Calculated properties

| Formula | Space group | System | Method | Remark | Result | observed |
|---|---|---|---|---|---|---|
| hexagonal W₂Fe₃Si | P6₃/mmc, No. 194 | - | r2SCAN | - | near-Fermi-level density of states (DOS, window half-width ≈ 0.4 eV) 0.548 states/eV per atom; spin polarization P close to the Fermi level 8.52 %; highest spin moment of any atom 2.478 μB | - |
| monoclinic MgCd₅S₄Te₂ | Cm, No. 8 | neutral vacancy on the Cd sublattice (site 3 of 5), 36 atoms per supercell | PBEsol | doubtful: the moment doesn't fit the electron count, so bands are partly filled on this k-mesh | total magnetization of the cell 0.957 μB; highest spin moment of any atom 0.102 μB | - |
| Ti₆Bi₂P | - | thin (101̄0)-oriented layer, around 12 Å in thickness, indices relative to the ordered structure's axes, outermost Ti exchanged for Sc | LDA | - | near-Fermi-level density of states (DOS, window half-width ≈ 0.2 eV) 1.001 states/eV per atom; highest spin moment of any atom 0.001 μB | - |
| orthorhombic ordered PbS₀.₂₅Se₀.₇₅ | Pmm2, No. 25 | neutral S interstitial, vs. pure elements, 32 atoms/cell | r2SCAN | doubtful: it includes the strain energy of another functional's geometry | formation energy 1.46 eV | - |
| tetragonal RbCuFCl₂ | I4/mcm, No. 140 | (100) face, film thickness 3.6 Å | PET-MAD-S 1.6 (machine-learned potential) | - | surface energy 0.26 J m-2 | - |
| VSnS3Te | P3m1 | neutral S interstitial, 24-atom cell | LDA | - | near-Fermi-level density of states (DOS, window half-width ≈ 0.4 eV) 0.483 states/eV per atom; spin polarization P close to the Fermi level 55.53 %; total magnetization of the cell 6.211 μB; highest spin moment of any atom 1.579 μB | - |
| trigonal ordered MoVS₃.₅Te₀.₅ | P3m1, No. 156 | neutral vacancy on the S sublattice (site 6 of 7), vs. pure elements, 36 atoms/cell | rVV10 | - | formation energy 1.32 eV | - |
| NbSe₂I₂ | - | neutral vacancy on the Se sublattice (site 1 of 2) in a sheet, 30 atoms per supercell | HSE12 | doubtful | E_vac − E_VBM 6.06 eV | - |
| rhombohedral SrCa₂Mg₉ | R3̄m, No. 166 | Sc incorporated on the Ca sublattice, substitution level 1/8 | HSE06 | - | substitution energy 0.60 eV | - |
| rhombohedral Gd₂CCl | R3̄m, No. 166 | (112̄0) face, film thickness 7.3 Å | HSE06 | doubtful: it includes the strain energy of another functional's geometry | surface energy 1.11 J m-2 | - |
| trigonal TiTaGe | P31m, No. 157 | Zr incorporated on the Ti sublattice, substitution level 1/9 | r²SCAN+SOC | - | substitution energy 0.67 eV | - |
| triclinic RhCo₂NiAg₂ | P1, No. 1 | - | PBEsol | - | near-Fermi-level density of states (DOS, window half-width ≈ 0.4 eV) 1.053 states/eV per atom; spin polarization P close to the Fermi level -54.08 %; highest spin moment of any atom 1.860 μB | - |
| B-type Sc2O3 | C2/m | Cu substituting for Sc (site 2 of 3), 1 in 12 | HSE06 | - | substitution energy 8.90 eV | - |
| tetragonal SrZrPd₂ | P4/mmm, No. 123 | - | r2SCAN | - | near-Fermi-level density of states (DOS, window half-width ≈ 0.4 eV) 0.573 states/eV per atom | - |
| trigonal MnTa₂S₄Se₂ | P3m1, No. 156 | Zr incorporated on the Ta sublattice (site 1 of 2), substitution level 1/8 | PBEsol | not the ground state | near-Fermi-level density of states (DOS, window half-width ≈ 0.4 eV) 0.604 states/eV per atom; spin polarization P close to the Fermi level -1.97 %; total magnetization of the cell 10.4 μB; highest spin moment of any atom 3.139 μB | - |
| trigonal Ca₂Ni₃CuSi₂ | P3m1, No. 156 | neutral vacancy on the Si sublattice (next to 3 Cu and 3 Ni), 32 atoms per supercell | r2SCAN | - | mean radial shift ⟨Δr⟩ of the defect's first neighbours (negative if inward) -0.022 Å; maximum host-atom displacement 0.057 Å | - |
| monoclinic Sb₂Te₂Se₃ | C2/m, No. 12 | - | PBEsol+D3 | - | formation energy per atom -0.04 eV/atom | - |
| SrMg5Bi4 | P-3m1 | neutral Mg vacancy (6-fold site), 40-atom cell, from the pure elements | HSE06 | doubtful: it includes the strain energy of another functional's geometry | formation energy 1.82 eV | - |
| rhombohedral Li₂SrAg₂P₂ | R3̄m, No. 166 | - | r2SCAN | - | theoretical band gap 0.00 eV | - |
| periclase (MgO) | - | Ga incorporated on the Mg sublattice, 3.7% Ga-doped | PBEsol | - | theoretical maximum bandgap in the neighbourhood of the Fermi energy 3.536 eV; theoretical energy gap between occupied and unoccupied states 0.000 eV | undoped MgO (Fm-3m): band gap 7.6 eV |
| trigonal PdCo₂NiGe₂ | P3m1, No. 156 | - | HISS | - | magnetic moment per atom 0.56 μ_B/atom | - |
| monoclinic double perovskite Sr₂CoWO₆ | - | - | r2SCAN | - | highest spin moment of any atom 2.657 μB | ordered moment 2.35 μB (powder, for Co, 4 K, neutron diffraction) |
| MgZn7O8 | R3m | neutral O vacancy (site 4 of 8), 48-atom cell, from the pure elements | r²SCAN+rVV10 | doubtful: it includes the strain energy of another functional's geometry | formation energy 4.33 eV | - |
| AuTlBr4 | C2/m | - | LDA | doubtful | directional harmonic mean hole mass ⟨1/mh*⟩⁻¹ 1.174 m_e | - |